Simulation summary

HSE06+D3 gives CO2 [P42/mnm] (at 2 GPa) (remark: doubtful: two programs disagree under rVV10) a hole mass (harmonic mean over directions) of 2.524 m_e. DFT (PBEsol) predicts that ZnCu₂GeTe₃Se [P1, No. 1] (P1 configuration, 42% heteroatomic pairs) has a volume of 25.3 Å³ per atom. hybrid DFT (HSE06) predicts that Al₄PtCo₃ [Pmmm, No. 47] (in the Ru₃PtAl₄ lattice) has a density of states within about 0.2 eV of the Fermi level of 0.224 states/eV per atom, a spin polarisation near the Fermi level of 0.26 % and a largest spin moment on one atom of 1.518 μB. HISS predicts that Ba₂Fe₂O₅ (dibarium ferrite) [P4/mmm, No. 123] (remark: not the ground state) has a largest spin moment on one atom of 4.132 μB. As measured, BaFeO2.5 (monoclinic vacancy-ordered perovskite, P21/c) has an ordered moment of 3.8 μB (for Fe, 300 K, neutron powder diffraction). DFT (PBEsol) gives Ta3Co4Ge4 [Immm] a volume of 13.6 Å³ per atom. DFT (PBEsol) gives AlB₄Sb₃As₂ [R3m, No. 160] (uniaxial strain ε = +1.5% along [11-20]) (remark: doubtful: the cells may differ in a second way, such as a distortion that only some of them made, so their differences needn't come from the stated change) a density of states within about 0.2 eV of the Fermi level of 0.248 states/eV per atom, an energy relative to the unstrained cell of 1.178 meV/atom and a uniaxial stress, positive in tension of 2.178 GPa. optB88-vdW predicts that hexagonal zinc monoselenide (uniaxial strain ε = -0.75% along [1-100]) has a volume of 23.4 Å³ per atom. In experiments on unstrained ZnSe (P63mc), the volume is 22.39 Å³/atom (diffraction). r2SCAN-L predicts that HfTiAsSb [P63mc] has a density of states within about 0.4 eV of the Fermi level of 0.695 states/eV per atom. hybrid DFT (HSE06) gives MoIrNi [P21/m] a density of states within about 0.2 eV of the Fermi level of 0.551 states/eV per atom, a shear modulus (Hill average) of 118.2 GPa, a Young's modulus (Hill average) of 313.9 GPa, a Poisson's ratio (Hill average) of 0.328, a longitudinal speed of sound in a polycrystal of 5.638 km/s and a transverse speed of sound in a polycrystal of 2.851 km/s. DFT (r2SCAN) predicts that CdCrO₂ [R-3m, No. 166] has a net moment of 0.63 μB per atom. TASK predicts that AlGa₃In₄Sb₈ [P-4m2, No. 115] has a mean electron mass of 0.04 electron masses. hybrid DFT (HSE06) predicts that Sc3ZnN [Cmcm] has a volume of 17.2 Å³ per atom.